- DyAs (Fm-3m): r2SCAN+D4 lattice parameter a 5.785 angstrom [experimental value: a = 5.79 Å (NaCl type, 298 K)]
- rubidium-intercalated graphite (RbC8): MS2 atomic volume 13.4 A^3/atom
- helvine (Be3Mn4Si3O12S): r2SCAN+U, Reuss's bound at 300 K B0 119 GPa [experimental value: bulk modulus = 111 GPa (helvite, single crystal, single-crystal compression)]
- hexavanadium tridecaoxide (C2/m): vdW-DF3-opt2 ΔEf -2.53 eV/atom [experimental value: formation enthalpy = -2.41 eV/atom (298 K)]
- α-zinc molybdate: PBE+D3 (remark: D3 may have made this false) lattice parameter a 6.986 angstrom, unit-cell parameter b 8.396 angstrom, cell length c 9.692 angstrom, unit-cell parameter α 96.81 deg, unit cell parameter beta 106.78 deg, unit-cell parameter γ 101.65 deg
- Cs2In2(Te4O10)(TeO3)2 (P-1): SCAN lattice parameter a 5.821 angstrom, unit-cell parameter b 7.793 angstrom, cell length c 11.332 angstrom, unit-cell parameter α 79.29 deg, unit cell parameter beta 89.42 deg, unit-cell parameter γ 69.72 deg
- manganese aluminum oxide spinel: HSEsol shear modulus of a randomly oriented polycrystal 86.4 GPa, aggregate Young's modulus 228 GPa, effective isotropic Poisson ratio 0.319, elastic constant C11 287 GPa, elastic constant C12 172 GPa, elastic constant C13 172 GPa [experimental value: shear modulus = 88.7 GPa (single crystal, Brillouin scattering), C11 = 271.3 GPa (single crystal, Brillouin scattering), C12 = 164.8 GPa (single crystal, Brillouin scattering)]
- stibiocolumbite (NbSbO4): LDA lattice parameter a 5.480 angstrom, unit-cell parameter b 4.863 angstrom, cell length c 11.691 angstrom [experimental value: a = 5.557, b = 4.932, c = 11.795 Å (diffraction, on the paper's own axes)]
- tetragonal bismuthyl iodide, geometry optimized at the r²SCAN+rVV10 level: G0W0@PBE computed bandgap 2.59 eV [experimental value: band gap = 1.7 eV (matlockite, approximate value)]
- perovskite yttrium orthoferrite: B3LYP (remark: the highest polar mode's) transverse optical phonon frequency at the Γ point 539 cm-1
- B1 barium monoxide, using the r²SCAN-relaxed structure: r2SCAN with spin-orbit coupling, by independent particles and with the shift to HSE06's gap electronic contribution to the dielectric constant 3.68 [experimental value: electronic permittivity = 4 (298 K)]
- orthorhombic VIr: BEEF-vdW magnetization M 0.00 μB per atom
- SnF4 (I4/mmm): PBEsol computed bandgap 3.29 eV
- A15 Mo3Al (Pm-3n): vdW-DF3-opt2 lattice parameter a 4.943 angstrom [experimental value: a = 4.95 Å (A15)]
- β-gallium(II) sulfide (P63/mmc): r2SCANh, Reuss's bound, as under hydrostatic pressure B0 14 GPa [experimental value: bulk modulus = 37 GPa]
- CsTi3Bi5 (P6/mmm): r2SCAN cohesive energy per atom 3.28 eV/atom